First-principles data

When trigonal Ge₃Si₂C (P3m1) is calculated with GFN1-xTB (tight binding), the density of states within about 0.4 eV of the Fermi level is 0.198 states/eV per atom.
When hexagonal Hf₂MnCo₃ (P6₃/mmc) is calculated with DFT-PBEsol (remark: not the ground state), the density of states within about 0.4 eV of the Fermi level is 1.187 states/eV per atom, the spin polarisation near the Fermi level is 1.10 % and the largest spin moment on one atom is 0.554 μB.
When monoclinic ordered NbMo₂.₅W₂.₅ (P2/c) is calculated with DFT-PBEsol, the density of states within about 0.4 eV of the Fermi level is 0.494 states/eV per atom.
When trigonal Mn₂Ga₂S₅ (P3̄m1) (NM calculation) is calculated with LAK, the density of states within about 0.4 eV of the Fermi level is 0.344 states/eV per atom.
When orthorhombic MoRu₄Al₃ (Cmmm) (Cmmm chemical order, 33% hetero-pairs) is calculated with SCAN+rVV10, the density of states within about 0.4 eV of the Fermi level is 0.356 states/eV per atom.
We ran DFT-PBEsol on monoclinic Sn₅Se₆ (C2/m) and found that its density of states within about 0.4 eV of the Fermi level is 0.411 states/eV per atom.
We ran DFT (LDA) on orthorhombic MnCoGe ([100], [001] shear strain component = +3.38%) and found that its density of states within about 0.4 eV of the Fermi level is 0.800 states/eV per atom, its spin polarisation near the Fermi level is -21.08 % and its largest spin moment on one atom is 2.829 μB. In experiments on unstrained MnCoGe (Pnma), the ordered moment is 3.54 μB (for Mn, 1.2 K, neutron powder diffraction).
When rhombohedral Ti₇Mo₆ (R3̄m) (under biaxial strain of +0.75% in the (0001) plane) is calculated with OFR2, the density of states within about 0.4 eV of the Fermi level is 1.123 states/eV per atom.
We ran DFT-PBEsol on tetragonal Ba₇Sb₃N₂ (I4/mmm) (at p = 4.5 GPa) and found that its density of states within about 0.4 eV of the Fermi level is 0.439 states/eV per atom.
When TiHf2VO8 (C222) (-1% biaxial strain in the (100) plane) is calculated with OFR2 (remark: doubtful: the run may have ended in a false, metastable or unconverged electronic or spin state), the density of states within about 0.4 eV of the Fermi level is 0.276 states/eV per atom, the spin polarisation near the Fermi level is 97.61 % and the largest spin moment on one atom is 0.970 μB.
When monoclinic TiTa₃SSe₇ (Pm) is calculated with OFR2, the density of states within about 0.4 eV of the Fermi level is 0.622 states/eV per atom.
When trigonal ordered PtS₀.₂Se₁.₆Te₀.₂ (P3m1) is calculated with r²SCAN+rVV10, the density of states within about 0.4 eV of the Fermi level is 0.246 states/eV per atom.
When trigonal ordered WTiS₁.₅Te₂.₅ (P3m1) is calculated with HSE12s+SOC, the density of states within about 0.4 eV of the Fermi level is 0.220 states/eV per atom.
We ran AM05 on tetragonal PdAuCu₂In₈ (I4/mmm) and found that its density of states within about 0.4 eV of the Fermi level is 0.361 states/eV per atom.
We ran rVV10 on monoclinic ordered WTe₁.₇₅S₀.₂₅ (Pm) (under biaxial strain of +1.5% in the (001) plane) and found that its density of states within about 0.4 eV of the Fermi level is 0.323 states/eV per atom, its energy relative to the unstrained cell is 5.601 meV/atom and its mean in-plane stress, positive in tension is 2.160 GPa.
We ran HSE06+D3(BJ) on monoclinic ordered NbSe₀.₇₅S₁.₂₅ (Cm) (Cm chemical order, 58% hetero-pairs) and found that its density of states within about 0.4 eV of the Fermi level is 0.434 states/eV per atom.
We ran optB86b-vdW on tetragonal HfPdAgAl (P4₂/mmc) and found that its density of states within about 0.4 eV of the Fermi level is 0.407 states/eV per atom.
We ran rVV10+SOC on trigonal NbVS₂Se₂ (P3̄m1) (spins antiparallel between neighbouring (0001) planes) and found that its density of states within about 0.4 eV of the Fermi level is 0.625 states/eV per atom, its largest spin moment on one atom is 0.788 μB, its largest orbital moment on one atom, in size is 0.010 μB and its energy relative to the ferromagnetic start is -3.86 meV per V atom.
We ran SOGGA on orthorhombic tantalum digermanide (Pnma) and found that its density of states within about 0.4 eV of the Fermi level is 0.470 states/eV per atom.
When CuAl2O4 (Fd-3m) (+1% uniaxial strain along [001], other dimensions held) is calculated with MVS, the density of states within about 0.4 eV of the Fermi level is 0.418 states/eV per atom, the spin polarisation near the Fermi level is -99.53 % and the largest spin moment on one atom is 0.673 μB.
When Mn2Ga3 (P-3m1) (spins alternating (11-20) planes) is calculated with DFT-PBEsol, the density of states within about 0.4 eV of the Fermi level is 0.896 states/eV per atom, the largest spin moment on one atom is 1.630 μB and the energy relative to the ferromagnetic start is 99.29 meV per Mn atom.
When Co5NiTe8 (F-43m) is calculated with DFT-r2SCAN, the density of states within about 0.4 eV of the Fermi level is 0.602 states/eV per atom.
When trigonal ordered Hf₀.₆Ti₀.₄Se₁.₄Te₀.₆ (P3m1) is calculated with DFT (LDA), the density of states within about 0.4 eV of the Fermi level is 0.358 states/eV per atom.
When cubic Au₂ZnGa₃ (Pn3̄m) is calculated with DFT-HSE06 (remark: doubtful), the density of states within about 0.4 eV of the Fermi level is 0.303 states/eV per atom.
When pyrite iridium diselenide is calculated with TM, the density of states within about 0.4 eV of the Fermi level is 0.726 states/eV per atom.
We ran DFT (LDA) on NpGe3 (P4/mmm) and found that its density of states within about 0.4 eV of the Fermi level is 1.388 states/eV per atom and its largest spin moment on one atom is 2.918 μB.
When orthorhombic RhNiPt₂Al₄ (Imm2) (uniaxial strain ε = -0.8% along [010]) is calculated with HSEsol, the density of states within about 0.4 eV of the Fermi level is 0.317 states/eV per atom.
We ran r²SCAN+SOC on orthorhombic Ti₆Nb₃FeRu₂ (Cmmm) (uniaxial strain ε = -3% along [100]) and found that its density of states within about 0.4 eV of the Fermi level is 0.784 states/eV per atom.
We ran EV93 on orthorhombic CaIrP (Pmc2₁) and found that its density of states within about 0.4 eV of the Fermi level is 0.558 states/eV per atom.
We ran DFT-PBEsol on orthorhombic V₂RuPt (Cmmm) and found that its density of states within about 0.4 eV of the Fermi level is 0.835 states/eV per atom.
When tetragonal Hf₄FeZn₃ (P4/mmm) (NM calculation) is calculated with DFT-r2SCAN, the density of states within about 0.4 eV of the Fermi level is 0.520 states/eV per atom and the energy relative to the ferromagnetic start is 274.9 meV per Fe atom.
When monoclinic ZrSnPtSe₃Te₃ (Cm) is calculated with SG4, the density of states within about 0.4 eV of the Fermi level is 0.254 states/eV per atom.